Simulation summary

(100) tetragonal MgAg2SiS4 surface [I-42m], 11.0 Å film; r2SCAN+D3(BJ); electron affinity χ: 4.54 eV
trigonal Hf3TaAl2C2 [P3m1], neutral vacant hafnium site (VHf) (site 1 of 3), 32-atom cell, from the pure elements; optB86b-vdW (remark: doubtful: it includes the strain energy of another functional's geometry); formation enthalpy: 4.73 eV
U2Co2Sn [P4/mbm], (100) surface, 3.6 Å film; DFT (r2SCAN) (remark: doubtful); work function φ: 2.87 eV
(100) monoclinic LiAuS2 surface [C2/m], 16.8 Å film; DFT (r2SCAN); electron affinity χ: 5.59 eV
(10-10) trigonal Ni3Au2CuSn6 surface [P-31m], 12.2 Å film; SevenNet-l3i5 (machine-learned potential); E_surf: 0.75 J/m2
cubic Sc8MgZn3Ga4 [Pm-3m]; DFT (r2SCAN); mean atomic volume: 18.9 Å^3/atom
tetragonal La5Pd2Au [I4/mcm]; DFT (LDA); D(E) averaged from about 0.4 eV below to about 0.4 eV above EF: 1.190 states/eV per atom
monoclinic CuAgCdSiTe4 [C2]; hybrid DFT (HSE06); ΔE_mix vs. I-42m Cu2CdSiTe4 and I-42m Ag2CdSiTe4: 1.893 meV/atom
orthorhombic ZnCrAlS4 [Imma], lead at the aluminum position (PbAl), 1 in 4; r2SCAN+rVV10 (remark: doubtful: the moment doesn't fit the electron count, so bands are partly filled on this k-mesh); total spin magnetic moment of the cell: 11.11 μB; largest atomic spin magnetic moment: 2.809 μB
SrPt2CuSi2, (10-10)-oriented slab, about 11 Å thick (on the ordered crystal's own axes); DFT (r2SCAN); work function φ: 4.54 eV
monoclinic In5S7 [C2/m], selenium at the sulfur position (SeS) (site 3 of 4), 1 in 21; MS1; D(E) averaged from about 0.4 eV below to about 0.4 eV above EF: 0.142 states/eV per atom
tetragonal HfTi3Nb2N6 [P4/mmm], sodium at the hafnium position (NaHf), 1 in 4; MACE-MPA-0 (machine-learned potential); substitutional energy: 2.24 eV
tetragonal CsK2InBr4 [I4/mmm]; r2SCAN-L; CBM effective mass: 0.54 m₀
(100) tetragonal MnGe4Se5 surface [I4], 8.7 Å film; hybrid DFT (HSE06); net spin moment: 0.50 Bohr magnetons per atom
cubic Fe3Ge [Fm-3m]; BEEF-vdW; net spin moment: 1.34 Bohr magnetons per atom; vs lab value: saturation moment per atom 1.323 μB (saturation magnetisation)
cubic WMo2Al [Fm-3m], neutral aluminum-on-molybdenum antisite (AlMo), 32-atom cell; TPSS; D(E) averaged from about 0.4 eV below to about 0.4 eV above EF: 0.855 states/eV per atom
trigonal Hf5VC2N4 [P3m1], neutral hafnium-on-vanadium antisite (Hf(V)), 48-atom cell; mBEEF (remark: doubtful: the cells may differ in a second way, such as a distortion that only some of them made, so their differences needn't come from the stated change); D(E) averaged from about 0.4 eV below to about 0.4 eV above EF: 0.285 states/eV per atom
rhombohedral Pd2Sn4Sb [R-3m], silver at the palladium position (AgPd), 1 in 8; DFT (LDA); D(E) averaged from about 0.4 eV below to about 0.4 eV above EF: 0.463 states/eV per atom
hexagonal Ti6PtGe2 [P-62m], neutral vacant titanium site (VTi) (13-fold site), 27-atom cell; DFT (r2SCAN); D(E) averaged from about 0.4 eV below to about 0.4 eV above EF: 1.049 states/eV per atom
(100) tetragonal Nb2Co2In surface [P4/mbm], 10.5 Å film; r2SCAN+rVV10; D(E) averaged from about 0.2 eV below to about 0.2 eV above EF: 0.829 states/eV per atom
orthorhombic dicalcium aluminate (Ca2Al2O5) [Ima2], sodium at the aluminum position (NaAl) (4-fold site), 1 in 8; DFT-PBEsol (remark: doubtful: the moment doesn't fit the electron count, so bands are partly filled on this k-mesh); total spin magnetic moment of the cell: 1.778 μB; largest atomic spin magnetic moment: 0.340 μB
monoclinic Cs4Pd2Te3Se [Pm]; hybrid DFT (HSE06); mean atomic volume: 37.2 Å^3/atom
cubic Zn3CuO4 [Pm-3m]; SevenNet-l3i5 (machine-learned potential); mean atomic volume: 10.0 Å^3/atom
monoclinic Zr2TiSnTe8 [P2/m], iodine at the tellurium position (ITe) (next to 1 Sn, 1 Ti and 1 Zr), 1 in 16; r2SCAN+SOC; D(E) averaged from about 0.4 eV below to about 0.4 eV above EF: 0.336 states/eV per atom
orthorhombic Co2HfSi2 [Fmmm]; DFT (r2SCAN); D(E) averaged from about 0.4 eV below to about 0.4 eV above EF: 0.476 states/eV per atom
(111) cubic Rb2ZrBr6 surface [Fm-3m], 6.1 Å film; DFT-PBEsol; ionization potential (IP): 6.40 eV
hexagonal Sc4CuC2Sb [P-6m2], neutral antimony-on-copper antisite (SbCu), 32-atom cell, from the pure elements; DFT (r2SCAN); formation enthalpy: -2.33 eV
HfTi3N [Pmn21], neutral N vacancy, 30-atom cell; DFT (r2SCAN); average displacement of first-nearest-neighbor atoms away from the defect site: 0.015 Å; maximum change in position of a host atom: 0.049 Å
trigonal Cu2Al3 [P-3m1], beryllium at the copper position (BeCu), 1 in 12; BEEF-vdW; D(E) averaged from about 0.4 eV below to about 0.4 eV above EF: 0.278 states/eV per atom
Sn3Ge3Se4Te2 [Cm], I substituting for Te (next to 4 Ge and 2 Sn), 1 in 6; DFT (r2SCAN); unit cell dimension a: 18.55 Å; unit-cell edge length b: 4.187 Å; c-axis length: 8.739 Å; mean distance between the dopant and its 6 nearest neighbours: 3.283 Å; lattice volume change on a per-atom basis: 0.906 %
hexagonal Mo2P3 [P-6m2]; DFT (LDA); D(E) averaged from about 0.4 eV below to about 0.4 eV above EF: 0.219 states/eV per atom
monoclinic HfSn3S2Se6 [P2/m], phosphorus at the sulfur position (PS), 1 in 4; HSEsol; theoretical ε(lowest unoccupied) − ε(highest occupied): 0.149 eV; total spin magnetic moment of the cell: 0.999 μB; largest atomic spin magnetic moment: 0.301 μB